DFT-HSE06 gives orthorhombic ordered Na0.5Li1.5CuN [Pmm2] a theoretical band gap of 0.49 eV.
TASK predicts that orthorhombic LiAlSiO4 [Imma] has a theoretical min. direct gap minus Eg (TASK mGGA) of 0.00 eV.
PBE+U gives orthorhombic BaFe2O4 [Ama2] a largest local moment of 3.55 μ_B, a magnetization of 0.00 T and an E(lowest non-FM order) − E(FM) of -377 meV per magnetic atom. When BaFe2O4 (gamma, stuffed tridymite, orthorhombic Cmc2_1, Cmc21) is measured, the ordered moment is 3.74 μB (for Fe, 300 K, neutron powder diffraction).
DFT-r2SCAN predicts that Re3Be2Si4 [Immm] has a volume per atom of 12.1 Å³ per atom.
DFT-r2SCAN predicts that orthorhombic CuSbF7 [Imma] has a largest local moment of 0.75 μ_B and a magnetization of 0.00 T.
DFT-r2SCAN predicts that ScIrGa2 [Cmcm] has a shear modulus of elasticity of 37 GPa and a tensile modulus of 102 GPa.
r2SCAN0 predicts that ZnAlF5 [Immm] has a ΔEf of -3.42 eV/atom.
DFT-r2SCAN gives Ca7UP2 [R-3m] a volume per atom of 36.5 Å³ per atom.
DFT-PBE predicts that Ti7Rh [C2/m] has a ΔEf of -0.21 eV/atom.
DFT-PBE predicts that trigonal BiPO4 [P3121] has a volume per atom of 13.6 Å³ per atom. When it is measured, the volume is 15.08 Å³/atom (diffraction).
DFT-r2SCAN predicts that Hf2NiPt [Pmc21] has a volume per atom of 17.4 Å³ per atom.
DFT-r2SCAN gives hexagonal Tc5N3 [P-6m2] a ΔEf of -0.09 eV/atom.